compound & symmetry & system & expt. & theory & result \\
\hline
orthorhombic Ga₃AlAs₂Sb₂ & Cmm2 & - & - & HSE06 & calculated largest energy gap near the Fermi level 0.802 eV; calculated highest occupied to lowest unoccupied eigenvalue gap 0.802 eV \\
trigonal ordered PtS₀.₈Se₁.₂ & P3m1 & neutral antisite Se on the Pt sublattice (Se_Pt) (site 2 of 5), cell size N_atoms = 60 & - & PBE0 & calculated largest energy gap near the Fermi level 0.905 eV; calculated highest occupied to lowest unoccupied eigenvalue gap 0.905 eV \\
orthorhombic Cs₂RbOCl & Cmcm & P substituting for O (P_O), substituted fraction x = 1/6 & - & HISS & calculated largest energy gap near the Fermi level 1.820 eV; calculated highest occupied to lowest unoccupied eigenvalue gap 1.820 eV; net μ_spin per cell 1 μ_B; maximum spin magnetic moment on a single atom 0.744 μ_B \\
wadsleyite (Mg2SiO4) & Imma & Sn substituting for Mg (site 2 of 3), 1 in 16 & undoped Mg2SiO4 (forsterite, Pnma): band gap 8.7 eV (300 K, normal-incidence specular reflectance) & HSE06 & calculated largest energy gap near the Fermi level 3.793 eV; calculated highest occupied to lowest unoccupied eigenvalue gap 3.793 eV \\
rhombohedral BaNi₂V₂O₈ & R3̄ & S substituting for O (S_O) (site 2 of 2), substituted fraction x = 1/32 & - & DD-r2SCANH & calculated largest energy gap near the Fermi level 3.829 eV; calculated highest occupied to lowest unoccupied eigenvalue gap 3.829 eV; net μ_spin per cell 0.000 μ_B; maximum spin magnetic moment on a single atom 1.746 μ_B \\
monoclinic SbSI & C2/m & neutral antisite Sb on the I sublattice (Sb_I), cell size N_atoms = 36 & undoped SbSI (paraelectric orthorhombic Pnma): band gap 1.89 eV (single crystal, 300 K, optical absorption spectroscopy) & HSE06+D3(BJ) & calculated largest energy gap near the Fermi level 1.348 eV; calculated highest occupied to lowest unoccupied eigenvalue gap 1.348 eV \\
orthorhombic Pb₄CdS₅ & Immm & - & - & HSE06 & calculated largest energy gap near the Fermi level 1.057 eV; calculated highest occupied to lowest unoccupied eigenvalue gap 1.057 eV \\
rhombohedral K₂TlGaF₆ & R3̄ & Cl substituting for F (Cl_F), substituted fraction x = 1/18 & - & WC & calculated largest energy gap near the Fermi level 4.761 eV; calculated highest occupied to lowest unoccupied eigenvalue gap 4.761 eV \\